Computed values

Task: estimate the PBEsol result for LiScNiSi [F-43m].
Answer: electron band mass 0.93 m_0

Task: estimate the PBEsol result for CoNiAs [P4/nmm, tetragonal].
Answer: formation energy from the elements -0.30 eV/atom

Task: estimate the MACE-MPA-0 (machine-learned potential) result for Ru$_2$Co$_3$PtAl$_2$ [Pmmm, orthorhombic].
Answer: arithmetic mean of the Voigt and Reuss shear moduli 67.69 GPa, Hill Young's modulus E$_H$ 181.6 GPa, Poisson's ratio (Hill) 0.341, polycrystalline longitudinal sound velocity 5.277 km/s, shear sound speed (polycrystalline) 2.590 km/s and θ$_D$ from elastic constants 369.0 K

Q: What does r²SCAN+rVV10 give for Cr$_2$MoVN$_4$ [P-6m2, hexagonal]?
A: The atomic volume is 8.6 Å³/atom.

Task: estimate the GW (G0W0@HSE06) result for PbHgSSe [P3m1].
Answer: calculated minimum direct band gap 1.559 eV

Q: What does PBEsol give for K$_2$UO$_4$ [I4/mmm, tetragonal]?
A: The formation energy from the elements is -2.66 eV/atom.
In the lab, it shows a formation enthalpy of -2.845 eV/atom (298.15 K, National Bureau of Standards evaluation of thermochemical measurements).

Task: estimate the HSE06 result for Zr$_5$TaRu$_8$Ga$_2$ [P2/m, monoclinic] ((100) in-plane biaxial strain of +0.8%).
Answer: atomic volume 16.1 Å³/atom

Task: estimate the PBEsol result for Sc$_4$Ir$_2$Tl [R-3m, rhombohedral].
Answer: atomic volume 19.7 Å³/atom

Task: estimate the HSE06+D3 result for AsOF [Cc, monoclinic] (external pressure of 2 GPa) (remark: doubtful: two programs disagree under rVV10).
Answer: direction-averaged hole mass m$_h$ (harmonic mean) 1.575 m_0

Task: estimate the OFR2 result for Sn$_2$CdS$_3$ [Cmmm, orthorhombic] (ordered Cmmm structure) (remark: doubtful: it includes the strain energy of another functional's geometry).
Answer: energy per atom referenced to the I4/mmm atomic arrangement 7.631 meV per atom

Task: estimate the PBEsol result for Fe$_4$Ni$_3$Pt$_2$ [Imm2, orthorhombic].
Answer: formation energy from the elements -0.09 eV/atom

Task: estimate the LDA result for Mo$_4$Ru$_3$Al [Pmmm, orthorhombic] (remark: doubtful: it includes the strain energy of another functional's geometry).
Answer: formation energy from the elements 0.20 eV/atom

Q: What does PET-OMat-S (machine-learned potential) give for AgInGa$_5$ [P4/mmm, tetragonal] (remark: doubtful: it relaxed to a cell whose proportions differ from the given one's by over 8%; without LO-TO splitting)?
A: The highest Γ-point phonon frequency is 148 cm⁻¹.

Q: What does AK13 give for ordered GaSb$_{0.5}$P$_{0.5}$As [Imm2, orthorhombic] (remark: doubtful: the gap is so narrow that the bands may be inverted)?
A: The direction-averaged hole mass m$_h$ (harmonic mean) is 0.302 m_0.

Q: What does revM11 give for α-SrAl$_2$O$_4$ ((010) in-plane biaxial strain of -0.5%)?
A: The energy at which optical absorption first reaches 10 per micrometre is 12.42 eV, the reflectivity R(λ = 589 nm) is 3.554 %, the refractive index at 589 nm is 1.465, the k (589 nm) is 0.000, the refractive index at 193 nm is 1.512 and the k (193 nm) is 0.000.
In experiments on unstrained SrAl2O4 (P21), the refractive index is 1.663 (at 589 nm, greatest principal value).

Q: What does PET-OMat-S (machine-learned potential) give for Pb$_2$CdBeS$_4$ [P3m1, trigonal]?
A: The formation energy from the elements is -0.47 eV/atom.